(10-14)-oriented Mn7Nb4Zr2 surface (R-3m) | DFT (r2SCAN) | electron work function 4.0 eV
Zr2GeN4 (Pmma) | DFT (r2SCAN) | volume 12 Å3/atom
AlGaCo3Mn (P3m1) | DFT (r2SCAN) | spin-spiral stabilization energy relative to the most stable collinear configuration 0.0 meV per magnetic atom | twist rate of the spin spiral 0 ° per nm | departure from collinearity between the closest mutually rotated neighbouring moments in the spiral 0.00 ° | fraction of the spin-twist energy cost canceled by competing exchange interactions 0.00 %
skutterudite CoP3 | DFT (r2SCAN) | volume 14 Å3/atom; vs measured: volume 14.33 Å³/atom (diffraction)
Pd2Co7S8 (R3m) | DFT (r2SCAN) | formation energy per atom -0.4 eV per atom
VRu2O4F2 (Pbcn) | r²SCAN+U | ρ 6.01 g/cm3 | E_compound − E_competing phases 99 meV atom⁻¹ | DOS at the Fermi level 0.38 per eV per atom
HfO2 (P21/m) | DFT (r2SCAN) | volume 12 Å3/atom; vs measured: HfO2 (P21/c): volume 11.53 Å³/atom (diffraction)
NbFeTe2 (Pmna), double counting: fixed, bands: r2scan, kelvin: 600 | r²SCAN+DMFT at 600 K with a fixed double counting, paramagnetic | DMFT spectral gap in the paramagnetic state 0.0 eV | largest dynamically screened local magnetic moment along a single axis in the paramagnetic phase (DMFT) 1.34 μ_B | max. local √⟨m_z²⟩ (DMFT) 2.12 μ_B
Mn3O4H2 (I213) | r²SCAN+U | ρ 3.60 g/cm3 | E_compound − E_competing phases 71 meV atom⁻¹
VIr2O6 (P42/mnm) | DFT (r2SCAN) | calculated bandgap energy 0.0 eV
WRh2O6 (P321) | r²SCANh | volume 11 Å3/atom
Mn2Co4AlSi (P4/mmm) | DFT (r2SCAN) | volume 11 Å3/atom
(100)-oriented ZnCo surface (P4/mmm) | DFT (r2SCAN) | electron work function 4.3 eV
Sr2BC5 (C2) | r²SCAN+rVV10 | calculated bandgap energy 0.0 eV
olivine Mn2GeO4 | hybrid DFT (HSE06) | HSE06 mean altermagnetic band splitting 0.021 eV
RuSiO4 (Cmcm) | DFT (r2SCAN) | ρ 4.85 g/cm3 | E_compound − E_competing phases 202 meV atom⁻¹ | cohesive energy per atom 5.63 eV per atom
ScCaSiO4F (P212121) | DFT (r2SCAN) | net magnetic moment μ 0.0 μB/atom
TiV2S7 (P21/m) | r²SCAN+rVV10 (remark: the magnetic order is undecided) | maximum on-site magnetic moment 1.24 μ_B | magnetization 0.13 T | abs((N_↑ − N_↓)/(N_↑ + N_↓)) at EF 82 % | FM stabilisation energy against the most favourable competing order 0.0 meV per magnetic atom
Ag2RhSiSe5 (P-1) | HSE06+D3 | calculated min. direct gap 0.92 eV | ρ 6.50 g/cm3
AgMoSi2 (P4mm) | DFT (r2SCAN) | volume 15 Å3/atom
Sn3Ga2Sr (Pnma) | DFT (r2SCAN) | volume 28 Å3/atom
NiBF6 (P1) | r²SCAN+U | calculated min. direct gap 1.89 eV
Rh5Ni3 (P-6m2) | DFT (r2SCAN) | maximum on-site magnetic moment 1.05 μ_B | magnetization 0.76 T | abs((N_↑ − N_↓)/(N_↑ + N_↓)) at EF 42 % | FM stabilisation energy against the most favourable competing order 9 meV per magnetic atom
NbLa2O4 (Ama2) | DFT (r2SCAN) | net magnetic moment μ 0.0 μB/atom